First-principles data

crystal & space group & system & functional & calculated smallest direct gap [eV] & measured \\
\hline
BaCaTi2O6 & Cmcm & - & HSEsol & 3.278 & - \\
magnesium oxide (MgO) & Fm-3m, No. 225 & - & r²SCAN & 5.684 & band gap 7.8 eV (magnesia) \\
bismuth oxyselenide (Bi2O2Se) & I4/mmm, No. 139 & +3% shear deformation between [100] and [001] & revPBE & 1.343 & - \\
Y2Sc2InN5 & R3m, No. 160 & - & r²SCAN+rVV10 & 1.587 & - \\
galena (lead sulfide) & Fm-3m, No. 225 & - & r²SCAN & 0.701 & smallest direct gap 0.41 eV (rocksalt, 300 K, direct) \\
InAlP2 & Pmc21, No. 26 & - & PBEsol & 1.594 & In0.5Al0.5P (zincblende random alloy, F-43m): smallest direct gap 2.6 eV (film, low-temperature optical absorption) \\
Y3Sc2AlN6 & Cm & - & PBEsol & 0.713 & - \\
PbCdSeTe & R3m, No. 160 & at 4.5 GPa & HSE06 & 1.320 & - \\